DFT results

When O2SrZn (Pnma) is measured, the volume is 13.90 Å³/atom (diffraction). We ran SG4 on O₂SrZn (No. 166) and found that its V/N is 18.7 Å³/atom.

When CaLa₄MgSSe₅ (No. 6) is calculated with PET-OMat-S (machine-learned potential), the V/N is 26.5 Å³/atom.

When AlNY₃ (No. 221) is calculated with r²SCAN, the V/N is 21.7 Å³/atom.

When PdSbSr (No. 187) is calculated with r²SCAN, the V/N is 27.1 Å³/atom.

We ran r²SCAN on AgPd₂W (No. 123) and found that its V/N is 15.5 Å³/atom.

When Au₂Cu₈Si (No. 12) is calculated with SevenNet-l3i5 (machine-learned potential), the V/N is 13.1 Å³/atom.

When CrMo₇W (No. 42) is calculated with r2SCAN+rVV10, the V/N is 15.1 Å³/atom.

When BiO₂Zr₂ (No. 139) is calculated with GGA-PBEsol (remark: doubtful: it relaxed to a cell whose proportions differ from the given one's by over 8%), the V/N is 15.9 Å³/atom.